First-principles data

When InAgAu in F-43m, No. 216 is calculated with DFT (PBEsol) (remark: without LO-TO splitting), the highest optical phonon frequency at Γ is 141 cm⁻¹.
When AlCuRu2 in Fm-3m, No. 225 is calculated with DFT (PBEsol) (remark: without LO-TO splitting), the highest optical phonon frequency at Γ is 339 cm⁻¹.
When MoTiN in R3m, No. 160 is calculated with r2SCAN meta-GGA (remark: without LO-TO splitting), the highest optical phonon frequency at Γ is 580 cm⁻¹.
We ran CHGNet 0.3.0 (machine-learned potential) on zinc-blende AlAs in F-43m (+1.5% biaxial strain in the (110) plane) (remark: without LO-TO splitting) and found that its highest optical phonon frequency at Γ is 227 cm⁻¹. In experiments on unstrained AlAs (zinc blende, F-43m), the highest zone-centre phonon is 363 cm⁻¹ (Raman).
We ran PET-OMat-S (machine-learned potential) on B2 IrAl in Pm-3m (-0.5% biaxial strain in the (001) plane) (remark: without LO-TO splitting) and found that its highest optical phonon frequency at Γ is 282 cm⁻¹.
When hcp Sc in P63/mmc is calculated with PET-OMAD-S (machine-learned potential) (remark: without LO-TO splitting), the highest optical phonon frequency at Γ is 190 cm⁻¹. Measurements on Sc (P63/mmc) find a highest zone-centre phonon of 230.5 cm⁻¹ (inelastic neutron scattering).
We ran PET-OMAD-S (machine-learned potential) on Nb2CAs MAX phase in P63/mmc (remark: without LO-TO splitting) and found that its highest optical phonon frequency at Γ is 603 cm⁻¹.
We ran DFT (PBEsol) on L21 InPd2Sc (remark: without LO-TO splitting) and found that its highest optical phonon frequency at Γ is 214 cm⁻¹.
We ran DFT-LDA on InP (+2% uniaxial strain along [111], other dimensions held) (remark: without LO-TO splitting) and found that its highest optical phonon frequency at Γ is 303 cm⁻¹. Measurements on unstrained InP (zincblende, F-43m) find a highest zone-centre phonon of 308.2 cm⁻¹ (4.2 K, quoted from earlier work).
When KO3Br in R3m is calculated with DFT (PBEsol) (remark: without LO-TO splitting), the highest optical phonon frequency at Γ is 770 cm⁻¹.
We ran DFT (PBEsol) on Heusler AlCu2Ti (remark: without LO-TO splitting) and found that its highest optical phonon frequency at Γ is 293 cm⁻¹.
We ran DFT (PBEsol) on CsCl-type ZrRu (remark: without LO-TO splitting) and found that its highest optical phonon frequency at Γ is 192 cm⁻¹.
We ran PET-OMAD-S (machine-learned potential) on Pb2SnS2Se in P-3m1 (remark: without LO-TO splitting) and found that its highest optical phonon frequency at Γ is 201 cm⁻¹.
We ran DFT (PBEsol) on Sn3Si5 in P-4m2 (remark: without LO-TO splitting) and found that its highest optical phonon frequency at Γ is 424 cm⁻¹.
When D022 Al3V in I4/mmm, No. 139 (-1.6% uniaxial strain along [110]) is calculated with DFT (PBEsol) (remark: without LO-TO splitting), the highest optical phonon frequency at Γ is 420 cm⁻¹.
When rocksalt NaBr in Fm-3m, No. 225 (at 2 GPa) is calculated with PET-OMAD-S (machine-learned potential) (remark: without LO-TO splitting), the highest optical phonon frequency at Γ is 163 cm⁻¹. Measurements on NaBr (Fm-3m) find a highest zone-centre phonon of 135 cm⁻¹ (film, far-infrared transmission).
When ZnNaAs in P4/nmm, No. 129 is calculated with DFT (PBEsol) (remark: without LO-TO splitting), the highest optical phonon frequency at Γ is 226 cm⁻¹.
We ran DFT (PBEsol) on PdHf2 in I4/mmm, No. 139 (+1% biaxial strain in the (001) plane, other dimensions held) (remark: without LO-TO splitting) and found that its highest optical phonon frequency at Γ is 169 cm⁻¹.
We ran MACE-MPA-0 (machine-learned potential) on Nb2TaTi in P4mm, No. 99 (remark: without LO-TO splitting) and found that its highest optical phonon frequency at Γ is 202 cm⁻¹.
We ran DFT (PBEsol) on cubic Ca3PCl3 (-3% biaxial strain in the (001) plane) (remark: without LO-TO splitting) and found that its highest optical phonon frequency at Γ is 328 cm⁻¹.
We ran DFT (PBEsol) on BN in F-43m (at 16 GPa) (remark: without LO-TO splitting) and found that its highest optical phonon frequency at Γ is 1100 cm⁻¹. In the lab, BN (F-43m) at ambient pressure shows a highest zone-centre phonon of 1054 cm⁻¹.
When TaVC in P3m1 is calculated with PET-MAD-S 1.6 (machine-learned potential) (remark: without LO-TO splitting), the highest optical phonon frequency at Γ is 657 cm⁻¹.
We ran DFT (PBEsol) on rock-salt CsCl in Fm-3m (remark: without LO-TO splitting) and found that its highest optical phonon frequency at Γ is 98 cm⁻¹. In experiments on CsCl (Pm-3m), the highest zone-centre phonon is 101 cm⁻¹ (film, far-infrared transmission).
We ran PET-OMAD-S (machine-learned potential) on BaGaSiH in P3m1 (remark: without LO-TO splitting) and found that its highest optical phonon frequency at Γ is 1115 cm⁻¹.